{"compound": "MgCdSTe", "space_group": "P3m1", "system": "-0.5% uniaxial strain along [0001]", "method": "PET-OMat-S+D3(BJ) (machine-learned potential)", "mean atomic volume [Å³/atom]": 29}
{"compound": "Cu₂Si", "space_group": "Immm", "method": "HISS", "mean atomic volume [Å³/atom]": 12}
{"compound": "ordered Cs₀.₅Rb₀.₅CaSb", "space_group": "P4mm", "method": "PBEsol", "mean atomic volume [Å³/atom]": 41}
{"compound": "NbO", "space_group": "Pm3̄m", "system": "ε_[111] = -0.5%, uniaxial", "lab value": "unstrained NbO (Pm-3m): volume 12.44 Å³/atom (diffraction)", "method": "HSE06", "mean atomic volume [Å³/atom]": 12}
{"compound": "Ca₃VO₄", "space_group": "Cmmm", "method": "HSE06", "remark": "not the ground state", "mean atomic volume [Å³/atom]": 13}
{"compound": "FeB", "space_group": "Cmcm", "system": "+1.2% (001) biaxial strain", "lab value": "unstrained FeB (Pnma): volume 8.23 Å³/atom (300 K, diffraction)", "method": "mBEEF", "mean atomic volume [Å³/atom]": 8}
{"compound": "Rb₄MgP₂", "space_group": "R3̄m", "method": "PBEsol+D3", "mean atomic volume [Å³/atom]": 39}
{"compound": "Li₂HgSnSSe₃", "space_group": "Cm", "method": "PBEsol", "mean atomic volume [Å³/atom]": 25}
{"compound": "ZrNiSi", "space_group": "P4/nmm", "method": "LDA", "mean atomic volume [Å³/atom]": 14}
{"compound": "Ga₃AlNSbAs₂", "space_group": "Pm", "method": "HISS", "mean atomic volume [Å³/atom]": 20}
{"compound": "Na₂LaBiTe₄", "space_group": "P2/m", "method": "PBEsol", "mean atomic volume [Å³/atom]": 33}
{"compound": "Co₃Pd", "space_group": "Immm", "method": "r2SCAN", "mean atomic volume [Å³/atom]": 12}
{"compound": "IrPtAl2", "space_group": "Cmme", "method": "r2SCAN", "mean atomic volume [Å³/atom]": 14}
{"compound": "LiLaAg₂", "space_group": "R3̄m", "method": "r2SCAN", "mean atomic volume [Å³/atom]": 23}
{"compound": "cubic perovskite CsMgCl₃", "method": "PET-MAD-S 1.6 (machine-learned potential)", "mean atomic volume [Å³/atom]": 26}
{"compound": "chalcopyrite CuGaSe₂", "system": "+1% (100) biaxial strain", "lab value": "unstrained CuGaSe2 (I-42d): volume 21.76 Å³/atom (293 K, diffraction)", "method": "optB88-vdW", "mean atomic volume [Å³/atom]": 23}
{"compound": "PdNiO₂", "space_group": "R3̄m", "method": "MACE-MPA-0 (machine-learned potential)", "mean atomic volume [Å³/atom]": 11}
{"compound": "SrTaP₂O₈", "space_group": "C2/m", "system": "-2% (001) biaxial strain", "method": "PBEsol", "mean atomic volume [Å³/atom]": 13}
{"compound": "CdBe₃Se₃Te", "space_group": "R3m", "method": "PBEsol", "mean atomic volume [Å³/atom]": 21}
{"compound": "TaPt₂", "space_group": "Cmcm", "system": "ε_[100] = -0.75%, uniaxial", "lab value": "unstrained TaPt2 (Cmcm): volume 15.90 Å³/atom (diffraction)", "method": "HSE06", "mean atomic volume [Å³/atom]": 16}
{"compound": "CaLaS₂", "space_group": "P4/mmm", "method": "r2SCAN", "mean atomic volume [Å³/atom]": 24}
{"compound": "Co₄Rh", "space_group": "I4/m", "system": "-1% (001) biaxial strain", "method": "PBEsol", "mean atomic volume [Å³/atom]": 11}
{"compound": "Zr4Fe2Pt2Bi3Sb", "space_group": "C2", "method": "PBEsol", "mean atomic volume [Å³/atom]": 21}
{"compound": "ordered Sr₂Sb₀.₇₅As₀.₂₅", "space_group": "Amm2", "method": "r2SCAN", "mean atomic volume [Å³/atom]": 37}